[r²SCAN] ThNCl [P4/nmm], temperature: 300: phonon thermal conductivity κ_ph in the direction where it is highest, from the Boltzmann equation with r2SCAN at 300 K = 11.06 W/(m K), lowest directional κ_L at 300 K (r2SCAN) = 1.82 W/(m K), maximum-to-minimum directional phonon thermal conductivity ratio at 300 K from the r²SCAN functional = 6.1, isotopically pure average lattice thermal conductivity at 300 K (r2SCAN, BTE) = 8.05 W/(m K), mode-averaged phonon linewidth normalized by frequency at 300 K with the r2SCAN meta-GGA = 1.7 %, coherence fraction κ_C/(κ_P + κ_C) at 300 K from r2SCAN BTE calculations = 2 %
[r²SCAN+rVV10] CaBiO₂Br [P2₁/m]: formation energy per atom = -2.14 eV atom⁻¹
[r²SCAN+rVV10] CsSiBr₃ [P2₁/m]: mass per unit volume = 3.68 g/cm3, energy above the lowest-energy combination of other phases = 137 meV atom⁻¹, cohesive energy per atom = 3.14 eV atom⁻¹
[GGA-PBEsol] La₂YTh [P4/mmm]: net spin moment = 0.00 μB per atom
[r²SCAN+rVV10] Ti2C [R-3m]: mass per unit volume = 4.56 g/cm3, energy above the lowest-energy combination of other phases = 23 meV atom⁻¹, cohesive energy per atom = 6.59 eV atom⁻¹, total density of states (TDOS) at E_F = 0.66 per eV per atom
[r²SCAN] RbCaCl₃ [R3̄c]: mass per unit volume = 2.54 g/cm3, energy above the lowest-energy combination of other phases = 6 meV atom⁻¹, cohesive energy per atom = 3.92 eV atom⁻¹
[r²SCAN] Na2O [P42/mnm]: calculated direct band gap = 1.56 eV
[GGA-PBEsol] NbB₂ [P6₃/mmc]: isochoric thermal pressure coefficient γ_V at 300 K calculated with PBEsol = 4.08 MPa/K
[r²SCAN] FeN [F4̄3m]: V/N = 10.9 Å3/atom; vs experimental value: volume = 9.99 Å³/atom (diffraction)
[r²SCAN] NaAcS₂ [R3̄m]: net spin moment = 0.00 μB per atom
[HSE] Pb₂LuSbO₆ [R3]: calculated bandgap = 4.13 eV
[r²SCAN+rVV10] GeBr₂ [P3̄]: formation energy per atom = -0.56 eV atom⁻¹
[PET-MAD, anharmonic (SCPH), on a structure that the potential relaxed and DFT didn't] Cs₂GeF₆ [Fm3̄m], temperature: 300: minimum static SCPH frequency in the supercell at 300 K with a machine-learning interatomic potential = 25 cm-1, lowest cell-doubling ω_static (SCPH, 300 K, MLIP) = 33 cm-1, SCPH anharmonicity score at 300 K computed with a machine-learned interatomic potential = 0.26, F_vib(300 K, SCPH, MLIP) = -5.8 meV atom⁻¹, minimum T with no imaginary phonon modes (SCPH + MLIP) = 0.0 K
[GGA-PBEsol] Ca₃La(BO₃)₃ [Amm2]: V/N = 12.6 Å3/atom
[PET-OMat, Reuss's bound at 300 K (on a structure that the potential relaxed and DFT didn't)] W₂ReSi₂ [P4/mbm]: bulk modulus in the Reuss approximation at 300 K computed with a machine-learned force field = 228 GPa
[r²SCAN] LaPSe [P2₁/m]: electron effective mass m* = 0.42 m₀